{"compound": "HfSSe", "space_group": "P3m1", "system": "-2.4% biaxial strain in the (0001) plane", "method": "rVV10", "remark": "without LO-TO splitting", "highest phonon wavenumber at q = 0 (without LO–TO splitting) [1/cm]": 322}
{"compound": "TlK4CuO2S", "space_group": "P4/mmm", "method": "r2SCAN+D3(BJ)", "remark": "doubtful: it includes the strain energy of another functional's geometry", "formation energy from the elements [eV atom⁻¹]": -1.06}
{"compound": "CsCl-type MnZn", "method": "SevenNet-0 (machine-learned potential)", "remark": "without LO-TO splitting", "highest phonon wavenumber at q = 0 (without LO–TO splitting) [1/cm]": 180}
{"compound": "ZrN", "space_group": "P63/mmc", "method": "r2SCAN-L", "volume [A^3/atom]": 12.1, "experimental value": "ZrN (Fm-3m): volume 11.99 Å³/atom (diffraction)"}
{"compound": "Al4N3P", "space_group": "Cm", "method": "DFT-r2SCAN", "mass density [g/cm³]": 2.982, "mean NN distance [Å]": 1.958, "a-axis length [Å]": 12.07, "unit-cell parameter b [Å]": 3.292, "c lattice constant [Å]": 5.705, "cell angle beta (conventional cell) [deg]": 117.3}
{"compound": "L1₂-ordered Pd3Ag", "system": "-2.25% equibiaxial strain in (001)", "method": "MACE-MPA-0 (machine-learned potential)", "lowest zone-centre optic mode frequency (negative when imaginary) [1/cm]": 118.2}
{"compound": "HfPt2Ag", "space_group": "P4/mmm", "method": "PET-OMat-S (machine-learned potential)", "formation energy from the elements [eV atom⁻¹]": -0.78}
{"compound": "kotulskite (palladium monotelluride)", "system": "+0.5% equibiaxial strain in (0001)", "method": "DFT-r2SCAN", "lowest zone-centre optic mode frequency (negative when imaginary) [1/cm]": 68.65}
{"compound": "Zn2Cd3In2S8", "space_group": "F222", "method": "DFT-PBEsol", "formation energy from the elements [eV atom⁻¹]": -0.65}
{"compound": "ordered Cs0.4Li0.6I", "space_group": "C2/m", "system": "at a pressure of 4 GPa", "method": "DFT-PBEsol", "lowest zone-centre optic mode frequency (negative when imaginary) [1/cm]": 41.89, "mean electronic dielectric constant ε∞": 4.001, "polarization-averaged long-wavelength refractive index": 2.000}
{"compound": "WNbC2", "space_group": "R3m", "method": "MS2", "DOS within ~0.2 eV of EF [states/eV per atom]": 0.361, "average Fermi velocity [10⁵ m/s]": 4.970}
{"compound": "GaBi3Se3Te3", "space_group": "Pm", "method": "revTPSS", "remark": "doubtful: the gap is so narrow that the bands may be inverted", "CBM effective mass [mₑ]": 0.35}
{"compound": "SrAgLaIn", "space_group": "P4mm", "system": "constrained to the SrMgLaIn lattice", "method": "SCAN+rVV10", "DOS within ~0.2 eV of EF [states/eV per atom]": 0.726}
{"compound": "Rh2CdIn3", "space_group": "Fmmm", "method": "DFT-HSE06", "calculated band gap Eg [eV]": 0.00}
{"compound": "AgFeI4", "space_group": "I-4", "method": "AM05", "remark": "not the ground state", "formation energy from the elements [eV atom⁻¹]": -0.37}
{"compound": "ordered In2SnSe0.5S0.5", "space_group": "I-4", "method": "WC", "remark": "doubtful: it includes the strain energy of another functional's geometry", "excess enthalpy over a mechanical mixture of I-42d In2SnSe and I-42d In2SnS [meV/atom]": 1.012}
{"compound": "AgInP2Se5S", "space_group": "P1", "method": "rVV10", "CBM effective mass [mₑ]": 0.18}
{"compound": "TaFeNiGa", "space_group": "I-4m2", "method": "DFT-r2SCAN", "magnetic moment per atom [μ_B/atom]": 0.49}
{"compound": "NbRhCo2", "space_group": "P4/mmm", "method": "DFT-PBEsol", "volume [A^3/atom]": 12.5}
{"compound": "VWS2Te2", "space_group": "P3m1", "method": "DFT-HSE06", "DOS within ~0.2 eV of EF [states/eV per atom]": 0.078, "spin polarisation in the vicinity of the Fermi level [%]": 77.45, "maximum site-projected spin moment [Bohr magnetons]": 1.181}
{"compound": "Ba3Hf2S7", "space_group": "I4/mmm", "method": "PET-OMat-S (machine-learned potential)", "elastic stiffness constant C44 [GPa]": 25.62, "Poisson's ratio (Hill)": 0.275, "longitudinal sound velocity vl (polycrystalline) [km/s]": 4.541, "polycrystalline shear wave velocity [km/s]": 2.529, "Debye temperature from elastic constants [K]": 280.4}
{"compound": "Y2Ir2Cu", "space_group": "Immm", "method": "PET-OMat-S (machine-learned potential)", "volume [A^3/atom]": 19.7}
{"compound": "InGaTe", "space_group": "P3m1", "system": "+1% strain applied along the [0001] axis", "method": "DFT-r2SCAN", "remark": "without LO-TO splitting", "highest phonon wavenumber at q = 0 (without LO–TO splitting) [1/cm]": 135}
{"compound": "RhNiAl2", "space_group": "Cm", "method": "DFT-r2SCAN", "mean bond length between the Rh site and its 13 nearest neighbours [Å]": 2.685}